At the r2SCAN meta-GGA level, TiRh2Ge in I4/mmm shows a volume of 14.1 Å³/atom. At the r2SCAN+D3(BJ) level, K2CdSnS4 in I-42m, no. 121 shows a volume of 24.9 Å³/atom. When NbIr3 (Pm-3m) is measured, the volume is 14.72 Å³/atom (diffraction). According to HSE06 hybrid DFT, NbIr3 in R-3m, no. 166 has a volume of 14.6 Å³/atom. According to revTPSS, TaTiPtAl3 in P63mc, no. 186 has a volume of 15.3 Å³/atom. At the DFT (PBEsol) level, SrCrNiP2 in I-4m2 shows a volume of 16.7 Å³/atom. At the r2SCAN meta-GGA level, CsBiN in C2/m, no. 12 shows a volume of 37.9 Å³/atom. According to r2SCAN+D4, SbAsSSe2 in Cm, no. 8 has a volume of 25.0 Å³/atom. According to r2SCAN meta-GGA, RbAgH2Br4 in I222, no. 23 has a volume of 28.0 Å³/atom.